| compound | symmetry | case | method | remark | volume per atom [Å³/atom] | lab value |
|---|---|---|---|---|---|---|
| Sn2CSiO8 | C2 | +3% biaxial strain in the (100) plane | PBE | - | 14.8 | - |
| MgHfO3 | P4mm | - | PBE+D3(BJ) | - | 13.8 | - |
| cubic NbC | - | - | optB88-vdW | - | 11.5 | volume = 11.16 Å³/atom (diffraction) |
| TaV4Si3 | I4/mcm | - | r2SCAN | - | 13.6 | - |
| ZnAl2CGe | P3m1 | - | PBE | doubtful | 17.3 | - |
| GeHf5N8 | F-43m | - | PBEsol | - | 12.6 | - |
| Cs2MnNiI6 | P-3m1 | under uniaxial strain of -3.6% in the [1-100] direction | PBE | - | 40.1 | - |
| MnO2 | I4/m | spins alternating (001) planes | PBE | - | 11.5 | MnO2 (I4/m): volume = 11.43 Å³/atom (diffraction) |
| Ti2NbTa2C5 | C2/m | +1.5% biaxial strain in the (100) plane | SevenNet-0 (machine-learned potential) | - | 11.0 | - |
| RuCoNiSi6 | P3m1 | at 20 GPa | PBE | - | 12.5 | - |
| B2 CdAu | Pm-3m | - | MACE-MPA-0 (machine-learned potential) | - | 19.4 | volume = 18.30 Å³/atom (diffraction) |
| TiSO5 | Pnma | under uniaxial strain of +1% in the [010] direction | CHGNet 0.3.0 (machine-learned potential) | - | 14.1 | unstrained TiSO5 (Pnma): volume = 12.95 Å³/atom (298 K, diffraction) |
| Li7TaO6 | R3 | - | PBEsol | - | 9.2 | - |
| GaIn3N4 | P-43m | - | r2SCAN | - | 14.5 | - |
| Sr2NbInO6 | Fm-3m | - | PET-OMat-S+D3(BJ) (machine-learned potential) | - | 13.9 | Sr2NbInO6 (P21/c): volume = 13.35 Å³/atom (diffraction) |
| Co3Cu3Sn2 | Amm2 | - | PBEsol | - | 12.9 | - |
| InGaPSb | P3m1 | - | MACE-MPA-0+D3(BJ) (machine-learned potential) | - | 27.2 | - |
| W2SnGeO8 | Cmm2 | - | PBEsol | - | 12.7 | - |
| V2O5 | Cmmm | - | PBE | - | 11.7 | V2O5 (Pmmn): volume = 12.80 Å³/atom (292 K, diffraction) |
| Hf3Zr2N5 | R-3m | biaxial ε∥ = -1.5%, (0001) plane | PBE | - | 11.7 | - |
| Nb4AlSiC2 | Pm | at 20 GPa | PET-OMAD-S (machine-learned potential) | - | 12.6 | - |
| ScCu2InO4 | C2/m | - | LDA | - | 12.9 | - |
| VOTe | Pmn2_1 | - | PBEsol | - | 18.6 | - |
| Hf2ZrTiSi4 | Pm | +1.5% biaxial strain in the (001) plane | PBEsol | - | 16.6 | - |